Computed values

HSEsol predicts that Cl4 Ge2 Sn1 (P-3m1) has a calculated E_gap of 0.90 eV.
PBE gives Dy3HgC (Pm-3m) (remark: 4f levels left out) a calculated E_gap of 0.00 eV.
HSE06 gives ordered KI0.5Br0.5 (Fm-3m) a calculated E_gap of 4.85 eV.
PBE gives intermetallic Sr2Gd3Mg4 (I4/mmm) a calculated E_gap of 0.00 eV.
HSE06 gives sodium tin trichloride (NaSnCl3) (R3m) a calculated E_gap of 5.03 eV.
GW (G0W0@r2SCAN) predicts that SrBi2Te4 (R-3m) (start: r²SCAN) has a calculated E_gap of 1.42 eV.
HSE06 predicts that Li2PtO6H6 (P-31m) has a calculated E_gap of 4.09 eV.
HSE06 predicts that trigonal Cs3Sb2Br9 (P-3m1) has a calculated E_gap of 2.50 eV. In the lab, it shows an optical gap of 2.31 eV (layered vacancy-ordered perovskite, powder, UV-vis reflectance).
PBE predicts that Ba3CdTe4 (barium cadmium telluride) (I-43m) has a calculated E_gap of 1.48 eV.
HSE06 gives Na2Mg6O7 (sodium magnesium oxide) (R-3m) a calculated E_gap of 0.00 eV.
r2SCANh gives Li3TlO2 (lithium thallium oxide) (P4/nmm) a calculated E_gap of 2.67 eV.
HSE06 gives scheelite lithium yttrium fluoride a calculated E_gap of 10.41 eV. When it is measured, the band gap is 10.3 eV (scheelite, single crystal).
r2SCAN+rVV10 predicts that A-type lanthanum(III) oxide has a calculated E_gap of 4.17 eV. In the lab, it shows a band gap of 5.8 eV (hexagonal).
HSE06 gives lanthanum sulfide bromide (LaSBr) (P63mc) a calculated E_gap of 4.39 eV.
r2SCAN+U gives TlMnO3 (thallium manganese oxide) (P-1) a calculated E_gap of 0.00 eV.
r2SCAN+rVV10 predicts that actinium oxybromide (AcOBr) (P4/nmm) has a calculated E_gap of 4.58 eV.
PBE0 predicts that beta-HfB2O5 has a calculated E_gap of 7.06 eV.
PBE gives S1 Sb1 U1 (P4/nmm) a calculated E_gap of 0.00 eV.
r2SCAN predicts that LiBiCr2O6 (lithium bismuth chromium oxide) (R3) has a calculated E_gap of 0.00 eV.
DD-r2SCANH with spin-orbit coupling gives chalcopyrite copper gallium disulfide a calculated E_gap of 2.23 eV. When it is measured, the band gap is 2.35 eV (powder, 295 K, diffuse reflectance).
HSE06 gives TlAuF4 (thallium gold fluoride) (P31) a calculated E_gap of 3.05 eV.
HSE06 gives bismuth oxytelluride (Bi2O2Te) (I4/mmm) a calculated E_gap of 0.33 eV.
r2SCAN+D3 predicts that alpha-zirconium nitride iodide has a calculated E_gap of 1.67 eV.
r2SCAN predicts that Pb2Mg5Se7 (lead magnesium selenide) (R-3m) has a calculated E_gap of 1.56 eV.
HSE06 gives Ba2 Cl2 O2 Pd1 (I4/mmm) a calculated E_gap of 0.56 eV.
HSE06 predicts that Na2B3 (sodium boride) (I4/mmm) has a calculated E_gap of 1.26 eV.
r2SCAN gives intermetallic YZr2Nb2Fe8 (P6/mmm) a calculated E_gap of 0.00 eV.
HSE06 gives KLi2CuO2 (potassium lithium copper oxide) (I4mm) a calculated E_gap of 4.26 eV.
HSE06 gives YTaO4 (I41/amd) a calculated E_gap of 6.05 eV. Measurements on YTaO4 (phase not stated) find an optical gap of 5.0 eV (luminescence excitation spectrum).
HSE06 gives MgMnS2 (P2221) a calculated E_gap of 3.17 eV.
HSE06 predicts that KMnSb (potassium manganese antimonide) (P4/nmm) has a calculated E_gap of 1.74 eV.
HSE06 gives lead pyroarsenate (Pb2As2O7) (C2/m) a calculated E_gap of 3.66 eV.